First-principles data

At the r²SCAN+rVV10//rev-vdW-DF2 level, the elementary step HCO* → CO* + H* on the Al-terminated (110) surface of γ-TiAl (remark: not checked against measurements; the slab's lower magnetic state isn't used) shows a reaction energy with each species adsorbed separately of -0.23 eV.

At the harmonic transition-state theory on RPBE//rev-vdW-DF2 level, the reaction Ni(CH3)Cl* + H* → NiCl* + CH4* on Al/Ni-terminated NiAl(110) (remark: the saddle is only one stage's, and another may be higher; DFT didn't follow the whole path) shows a log10 of the forward reaction rate per site in s⁻¹ at unit coverages and 200 °C of 9.2, a log10 of the forward reaction rate per site in s⁻¹ at unit coverages and 300 °C of 9.8, a log10 of the forward reaction rate per site in s⁻¹ at unit coverages and 400 °C of 10.3 and a log10 k<sub>b</sub> (s⁻¹ per site, unit coverages) at 300 °C of 3.5.

Measurements on NbB (Cmcm) find a = 3.298, b = 8.724, c = 3.166 Å (diffraction, on the paper's own axes). At the r2SCAN level, CrB-type NbB in Cmcm shows a length of lattice vector a of 3.2981 Å, a cell length b of 8.745 Å and a cell length c of 3.1668 Å.

According to harmonic free energies on RPBE//rev-vdW-DF2, an atomic chlorine overlayer on the Si/Ti-terminated (131) surface of C54-phase TiSi<sub>2</sub> (a < b < c setting) (periodic surface cell of 1.11 square nanometres) (remark: not checked against measurements; rough, and ignores reactions) has an equilibrium θ under Cl<sub>2</sub> (10 Pa, 200 °C) of 9.0 per nm².

At the r2SCAN level, an O atom (bonded to 3 In and 1 Zn at 2.03 to 2.41 Å) in amorphous In-Zn-O with In:Zn = 1:1 (undefected host, quenched structure no. 1) (remark: such values missed their lab check; a learned potential made the glass) shows a ¹⁷O C_Q of 3.98 MHz and an electric-field-gradient (EFG) asymmetry η of 0.81.

At the PBEsol on r²SCAN+rVV10 geometries level, a free-standing HfO<sub>2</sub> slab (parent phase: polar orthorhombic Pca21, orientation: (001), cation layers: 2) (polar axis [001], clean surfaces, cell relaxed in plane, unrelaxed areas, surfaces named by the polarization before relaxation) (remark: not checked against measurements; the film left that phase as it relaxed, and what it became depends on the search) shows a surface excess energy per unit area relative to the parent crystal, averaged over both sides of 0.781 J/m2, an E − E(bulk monoclinic P21/c) of 699.0 meV per cation and a vacuum-level shift on going from the negatively to the positively polarised face of 0.00 eV.

At the transition-state theory on rev-vdW-DF2//r²SCAN+rVV10 level, the etch step *TiCl + *Cl → TiCl2(g) (the Ti is an adatom, and takes Cl from the terrace) on (0001) surface of titanium carrying 5.1 Cl per nm² on the terrace (in-plane supercell area: 1.19 nm2) (remark: not checked against measurements; its electronic state is in doubt; r2SCAN+rVV10's magnetism here may be an artefact; the products lie above the transition state; the saddle may be that of another motion) shows a log10[k(25 °C)/s⁻¹] for crossing the barrier of 9.8, a log10[k(250 °C)/s⁻¹] for crossing the barrier of 10.9 and a log10[k(600 °C)/s⁻¹] for crossing the barrier of 11.5.

At the ωB97M-V/SMD//B3LYP-D4 level, the aqueous cleavage of the Ge-H bond of Ge(SiH3)(OH)2-H (a cluster model of SiGe) by HF2⁻ (3 further explicit waters, etchant at 1 mol/L, associative path) (remark: this method missed its lab check) shows a Gibbs free energy of the reactant complex relative to the separated reactants at 25 °C of 18.7 kJ/mol, a Gibbs free energy of the first transition state (Ge-F bond formation and H transfer) relative to the separated reactants at 25 °C of 52.2 kJ/mol, a relative Gibbs energy of the intermediate adduct (25 °C, separated reactants taken as zero) of 34.9 kJ/mol, a ΔG(TS2, Ge–H cleavage + H transfer) vs. separated reactants at 25 °C of 107.8 kJ/mol and a G<sub>rel</sub> of the product complex (25 °C, reference: infinitely separated reactants) of -22.6 kJ/mol.